DFT results

AuIrO2 [P6_3/mmc] by SevenNet-l3i5 (machine-learned potential) → volume per atom 14 Å^3/atom
HgPbSeTe [Cm] by HISS → volume per atom 33 Å^3/atom
LaPd2Ga [R-3m] by PET-OMAD-S (machine-learned potential) → volume per atom 20 Å^3/atom
Se2SnZn [R3m], at 4 GPa by PET-OMat-S+D3(BJ) (machine-learned potential) → volume per atom 24 Å^3/atom
Cs2RbK3TeS2Se3 [P1] by HSE → volume per atom 40 Å^3/atom
AsB2P [P-4m2], at 8 GPa by DFT-LDA → volume per atom 12 Å^3/atom
ordered In0.5Ga0.5N [P3m1], -1% uniaxial strain along [0001] by r²SCANh → volume per atom 13 Å^3/atom
ordered Mg0.5Cd0.5Se [I4_1/amd] by GGA-PBEsol → volume per atom 21 Å^3/atom
RbCoSe2 [I-4m2] by HSE → volume per atom 26 Å^3/atom
GaNbNi [F-43m] by r²SCAN → volume per atom 16 Å^3/atom
BiSO [I4/mmm] by r²SCAN → volume per atom 19 Å^3/atom
Al2CaGe2 [P4/nmm] by BEEF-vdW → volume per atom 22 Å^3/atom [expt.: Al2CaGe2 (P-3m1): volume 21.68 Å³/atom (293 K, diffraction)]